Computed values

At the OFR2 level, tetragonal BaCdPt (P4/nmm) ((001) in-plane biaxial strain of +1.2%) shows a computed energy band gap of 0.00 eV.
At the DFT-LDA level, tetragonal ordered Mg$_{0.25}$Cd$_{0.5}$Zn$_{0.25}$S (P$\bar{4}$2m) (keeping the MgCd$_{2}$ZnSe$_{4}$ lattice) shows a computed energy band gap of 1.26 eV.
According to DFT (PBEsol), trigonal ordered Ga$_{0.5}$Al$_{1.5}$BN$_{3}$ (P3m1) (under 2.5 GPa pressure) has a computed energy band gap of 3.65 eV.
According to optB86b-vdW+U, tetragonal O$_{8}$SiWY$_{2}$ (I$\bar{4}$) has a computed energy band gap of 2.90 eV.
At the EV93 level, tetragonal AlLu$_{4}$Mg$_{3}$ (P4/mmm) ((001) in-plane biaxial strain of +1.2%) shows a computed energy band gap of 0.00 eV.
According to PBEsol+DMFT, CaCuO2 (P4/mmm) (+3.6% shear strain between [001] and [100]) has a computed energy band gap of 0.00 eV. As measured, unstrained CaCuO2 (P4/mmm) has a band gap of 1.5 eV.
According to r2SCAN meta-GGA, orthorhombic MoO$_{8}$V$_{2}$ (Cmm2) has a computed energy band gap of 1.11 eV.
At the DFT-LDA level, HP1-S$_{2}$Si (-2.4% strain applied along the [001] axis) shows a computed energy band gap of 3.05 eV.
According to HSE06 hybrid DFT, tetragonal CoCu$_{3}$Ti$_{4}$ (I4mm) has a computed energy band gap of 0.00 eV.
According to DFT (PBEsol), HgSc2Zr (P4/mmm) has a computed energy band gap of 0.00 eV.
At the HSE06 hybrid DFT level, trigonal PtSe$_{8}$Sn$_{2}$V (P3m1) (+0.8% strain applied along the [0001] axis) shows a computed energy band gap of 0.00 eV.
At the HSE06 hybrid DFT level, trigonal Al$_{5}$As$_{4}$InP$_{2}$ (P3m1) shows a computed energy band gap of 1.47 eV.
According to r2SCAN meta-GGA, cubic AlNiTi$_{6}$ (Pm$\bar{3}$) ((001) biaxial strain, ε$_{∥}$ = +1%, ε$_{⊥}$ = 0) has a computed energy band gap of 0.00 eV.
At the HSE06 hybrid DFT level, Sr3V2O8 (R-3m) (+1% biaxial strain in the (10-10) plane) shows a computed energy band gap of 5.34 eV. As measured, unstrained Sr3V2O8 (R-3m) has a band gap of 3.75 eV (powder, UV-vis diffuse reflectance).
According to DFT-LDA, C5H10N2O5 (C2/c) (at 1.5 GPa) has a computed energy band gap of 4.47 eV.
According to r2SCAN0, trigonal ClCsGeO$_{6}$ (P312) (+1.6% [11$\bar{2}$0] uniaxial strain, lateral dimensions fixed) has a computed energy band gap of 5.14 eV.